When Pt2CuAl (space group I-4m2, #119) is calculated with EAM (force field), the bulk elastic modulus is 209 GPa.
When layered hexagonal AlN (space group P63/mmc, #194) (uniaxially strained by +1.2% along [0001]) is calculated with B3LYP, the computed minimum direct band gap is 5.078 eV. Experiment gives AlN (F-43m) a smallest direct gap of 5.93 eV (film, spectroscopic ellipsometry).
We ran PBE+U on Sr3NdV2O9 (space group P63/mmc) and found that its cell volume per atom is 14.5 A^3/atom.
We ran GGA-PBEsol on ordered ZnS0.5Se0.5 (space group Cm, #8) and found that its electron effective mass m* is 0.13 m₀.
We ran GGA-PBE on Sr2TiNbO6 (space group P4/mmm, #123) (at 2 gigapascals) and found that its density of states N(E) averaged over approximately E_F ± 0.2 eV is 0.199 states/eV per atom.
We ran GGA-PBE on PdAg5Sn2 (space group Pmm2, #25) (+3% (100) biaxial strain) and found that its average in-plane normal stress (+ tensile, − compressive) is 3.237 GPa.
When a sheet of TaTe2 is calculated with r²SCAN+rVV10, the workfunction is 5.05 eV.
We ran GGA-PBEsol on SrFe2TiO6 (space group P4/mmm, #123) (remark: doubtful) and found that its magnetization M is 0.39 μB per atom.
We ran GGA-PBE on ScVC2 (space group R-3m, #166) (+1.2% (10-10) biaxial strain) and found that its density of states N(E) averaged over approximately E_F ± 0.2 eV is 0.223 states/eV per atom, its mean Fermi speed is 4.103 10⁵ m/s, its E_strained − E_unstrained is 4.002 meV atom⁻¹ and its average in-plane normal stress (+ tensile, − compressive) is 5.354 GPa.
When a 2D form of TiCl2 is calculated with GGA-PBE, the workfunction is 4.15 eV.
When GaAlO3 (space group R-3c, #167) is calculated with GGA-PBE, the mass density is 5.046 g/cm³, the ⟨d_NN⟩ is 1.861 Å, the lattice parameter along the a axis is 4.996 Å, the length of lattice vector c is 13.22 Å and the average distance from the Ga site to its 3 nearest neighbors is 1.844 Å.
We ran rVV10 on ZnSnO2 (space group P4/nmm) and found that its computed minimum direct band gap is 1.515 eV.
We ran r²SCAN on a 2D form of LaI2 (+3.2% in-plane biaxial strain) and found that its density of states N(E) averaged over approximately E_F ± 0.2 eV is 0.439 states/eV per atom, its E_strained − E_unstrained is 22.01 meV atom⁻¹ and its mean in-plane 2D stress (positive = tensile) is 1.914 N/m.
We ran r²SCAN on fcc Ni and found that its magnetization M is 0.69 μB per atom. When Ni (Fm-3m) is measured, the saturation moment per atom is 0.6 μB (bulk value).
When Ru2CoSn (space group Pm-3m, #221) is calculated with SevenNet-l3i5 (machine-learned potential), the shear sound speed (polycrystalline) is 1.659 km s⁻¹ and the Debye temperature Θ_D from the average sound velocity is 229.7 K.
When K4LiAlF8 (space group C2/m) is calculated with GGA-PBE, the formation energy from the elements is -3.03 eV per atom.